{"formula": "gaseous SeHMe", "case": "name: hydrido(methyl)selenium", "xc": "binary-encounter-Bethe (BEB) theory on Hartree-Fock orbitals with an ωB97M-V threshold", "remark": "not checked against measurements", "total electron-impact ionization cross section at 10 eV [Å²]": 0.270, "total electron-impact ionization cross section at 12 eV [Å²]": 0.776, "total electron-impact ionization cross section at 15 eV [Å²]": 1.81, "total electron-impact ionization cross section at 20 eV [Å²]": 3.63, "total electron-impact ionization cross section at 30 eV [Å²]": 5.97, "total electron-impact ionization cross section at 50 eV [Å²]": 7.59}
{"formula": "In-Ga-Zn oxide (amorphous, 3:1:2 metal atomic ratio)", "case": "O atom (bonded to 2 Ga and 2 Zn; 2.98 Å from the defect) at an O vacancy holding two H (charge 0; as two H on metals; the missing O was bonded to 2 In and 1 Ga; nearest metals In at 1.8 Å, Ga at 2.1 Å, In at 2.4 Å, Ga at 3.1 Å and Zn at 3.4 Å)", "xc": "HSE06 on r²SCAN geometries", "remark": "such values missed their lab check; a learned potential made the glass; includes a lasting rearrangement of the glass", "quadrupole coupling C_Q of ¹⁷O [MHz]": -3.57}
{"formula": "8-layer stack of H-MoTe2 in AbA BcB CaC AbA BcB CaC AbA BcB stacking", "case": "stacking sequence read from the bottom up, capital letters denote anions", "xc": "optB86b-vdW", "remark": "not checked against measurements", "mean electrostatic potential at layer 8's atoms minus layer 7's (from the bottom) [mV]": -63.2}
{"formula": "gaseous Mn(OAc)", "case": "name: (acetato)manganese", "xc": "ωB97M-V//ωB97X-D3(BJ)", "change in the cation's energy on relaxing from the neutral's geometry [eV]": -0.25, "change in the anion's energy on relaxing from the neutral's geometry [eV]": -0.09}
{"formula": "B6C", "sg": "Cmcm, No. 63", "xc": "rev-vdW-DF2", "volume [Å³ per atom]": 7.7, "observed": "volume = 8.21 Å³/atom (diffraction)"}
{"formula": "rock-salt magnesium monoxide", "case": "Sc-on-Mg substitution, net charge +1 per defect, number density 1 x 10^20/cm^3, scattering by free charge carriers excluded", "xc": "r²SCAN + T-matrix and Boltzmann transport", "remark": "this method missed its lab check on dopants that give free carriers; the defect's scattering is probably a little low", "lattice thermal conductivity at 300 K (with only the defect's force-constant change) [W/(m K)]": 50.1}
{"formula": "amorphous Ga-Zn mixed oxide with a molar Ga-to-Zn ratio of 1:1", "case": "Zn atom (bonded to 5 O; 3.44 Å from the defect) at interstitial H (charge -1; as H on metal; nearest metals Zn at 1.6 Å, Ga at 2.6 Å, Zn at 2.6 Å, Zn at 3.0 Å and Ga at 3.1 Å)", "xc": "r2SCAN", "remark": "not checked against measurements; a learned potential made the glass; usually not the lowest form at this charge; without the cell's charged background, about 0.2 eV higher per unit of positive charge; with the core hole its sign may differ", "initial-state Zn 1s binding-energy shift (relative to its element's mean in the defect-free film) [eV]": -0.03, "initial-state Zn 1s binding-energy shift (relative to the same atom without the defect) [eV]": 0.02}
{"formula": "ordered In0.125Al0.875N", "sg": "Cm, No. 8", "case": "As-on-N substitution, ordered alloy, Wyckoff position 2a, coordinated by 4 Al at an average distance of 1.94 Å", "xc": "DD-RSH-CAM", "emission width at 300 K (electron capture at charge +1) [eV]": 0.57}